First-principles data

C15 CaNi2 by r²SCAN, Reuss's bound at 300 K => B_R (300 K, r2SCAN) 93.7 GPa
HfNi3Ge2 (C2/m) by r²SCAN, Reuss's bound at 300 K => B_R (300 K, r2SCAN) 168.6 GPa
LuScO2 (R-3m) by r²SCAN, Reuss's bound at 300 K => B_R (300 K, r2SCAN) 123.3 GPa
Cr2GaC (P63/mmc) by r²SCAN, Reuss's bound at 300 K => B_R (300 K, r2SCAN) 136.2 GPa; vs measured: bulk modulus 188 GPa (powder, synchrotron XRD in a diamond anvil cell to 50 GPa)